compound	symmetry	system	theory	remark	result	expt.
hexagonal YRe2	P63/mmc, hexagonal	same cell size and shape as ZrRe2	r²SCAN	-	average DOS within approximately ±0.4 eV of the Fermi level 0.661 states/eV per atom	-
trigonal Ga4B2N3P3	P3m1, trigonal	-	SCAN	-	average DOS within approximately ±0.4 eV of the Fermi level 0.140 states/eV per atom	-
monoclinic NbTi5O12	C2/m, monoclinic	-1.6% (001) biaxial strain	PBEsol	doubtful: the average over energy may be far from the value at the Fermi level itself, and can even change the other way	average DOS within approximately ±0.4 eV of the Fermi level 0.275 states/eV per atom	-
trigonal TaGe2Sb	P3m1, trigonal	same cell size and shape as VGe2Sb	rev-vdW-DF2	-	average DOS within approximately ±0.4 eV of the Fermi level 0.575 states/eV per atom	-
L10 iron palladium	-	in the ferromagnetic phase	PBE	-	average DOS within approximately ±0.4 eV of the Fermi level 0.774 states/eV per atom; spin polarisation near the Fermi level -61.31 %; maximum site-projected spin moment 2.933 μB	FePd (P4/mmm): ordered moment 3.01 μB (for Fe, extrapolated from room temperature to 0 K, by neutron diffraction)
PdNi7Si8	Cm	-3% biaxial strain in the (001) plane, other dimensions held	RPBE	-	average DOS within approximately ±0.4 eV of the Fermi level 0.273 states/eV per atom	-
PtCo11	Pmm2	at 10 GPa	PBEsol	-	average DOS within approximately ±0.4 eV of the Fermi level 0.986 states/eV per atom; spin polarisation near the Fermi level -38.44 %; maximum site-projected spin moment 1.640 μB	-
Mn3C	Pnma	-	rSCAN	-	average DOS within approximately ±0.4 eV of the Fermi level 1.108 states/eV per atom	-
monoclinic Pt2SSe3	P21/m, monoclinic	uniaxial ε_[001] = -1.5%, ε⊥ = 0	PBE+D3(BJ)	-	average DOS within approximately ±0.4 eV of the Fermi level 0.222 states/eV per atom; strain energy per atom 2.749 meV per atom; uniaxial stress (tension positive) -3.020 GPa	-
trigonal Hf4S2Se3Te3	P3m1, trigonal	+2% uniaxial strain parallel to [1-100]	PBE+D3(BJ)	-	average DOS within approximately ±0.4 eV of the Fermi level 0.185 states/eV per atom; strain energy per atom 2.618 meV per atom; uniaxial stress (tension positive) 1.773 GPa	-
V4SeTe7	P3m1	on the lattice of Mo4SeTe7	rev-vdW-DF2	-	average DOS within approximately ±0.4 eV of the Fermi level 0.628 states/eV per atom; spin polarisation near the Fermi level -16.20 %; maximum site-projected spin moment 0.848 μB	-
cubic PbBiO3	Pm-3m, cubic	-	PBE	-	average DOS within approximately ±0.4 eV of the Fermi level 0.147 states/eV per atom	-
orthorhombic V2PBr	Amm2, orthorhombic	under 10 GPa	vdW-DF	-	average DOS within approximately ±0.4 eV of the Fermi level 0.924 states/eV per atom; maximum site-projected spin moment 0.935 μB	-
Lu4CoSn8	Pmm2	+0.5% biaxial strain in the (001) plane	r²SCAN	-	average DOS within approximately ±0.4 eV of the Fermi level 0.468 states/eV per atom; strain energy per atom 0.316 meV per atom; ⟨σ∥⟩ (tension positive) 0.626 GPa	-
Ru5GeSi2	P2/m	-1% biaxial strain in the (100) plane	PBE	doubtful: the average over energy may be far from the value at the Fermi level itself, and can even change the other way	average DOS within approximately ±0.4 eV of the Fermi level 0.762 states/eV per atom	-
ZrPt3Se8	C2/m	-3% uniaxial strain along [001]	PBE+D3(BJ)	-	average DOS within approximately ±0.4 eV of the Fermi level 0.247 states/eV per atom; strain energy per atom 4.611 meV per atom; uniaxial stress (tension positive) -2.324 GPa	-
HfZrN2	C2/m	-	LAK	-	average DOS within approximately ±0.4 eV of the Fermi level 0.298 states/eV per atom	-
Au4Al5Ga3	P-43m	-	PBE	-	average DOS within approximately ±0.4 eV of the Fermi level 0.321 states/eV per atom	-
Ir5B4	P63/mmc	-	RPBE	-	average DOS within approximately ±0.4 eV of the Fermi level 0.393 states/eV per atom	-
monoclinic TiHfCN	Pm, monoclinic	uniaxial ε_[001] = +1.6%, ε⊥ = 0	PBEsol	-	average DOS within approximately ±0.4 eV of the Fermi level 0.299 states/eV per atom; strain energy per atom 4.284 meV per atom; uniaxial stress (tension positive) 8.034 GPa	-
ZrTi3Se8	P-4m2	+2% biaxial strain in the (100) plane	rev-vdW-DF2	-	average DOS within approximately ±0.4 eV of the Fermi level 0.415 states/eV per atom	-
trigonal Ba3SrBi2O9	P-3m1, trigonal	-	PBEsol	-	average DOS within approximately ±0.4 eV of the Fermi level 0.066 states/eV per atom	-
monoclinic HfNbV2O8	C2/m, monoclinic	(110)-layered antiferromagnetic order	PBE	doubtful	average DOS within approximately ±0.4 eV of the Fermi level 0.566 states/eV per atom; spin polarisation near the Fermi level 5.74 %	-
trigonal GeSi9C2	P3m1, trigonal	(0001) in-plane biaxial strain of +2.25%, no out-of-plane cell relaxation	r²SCAN	-	average DOS within approximately ±0.4 eV of the Fermi level 0.061 states/eV per atom	-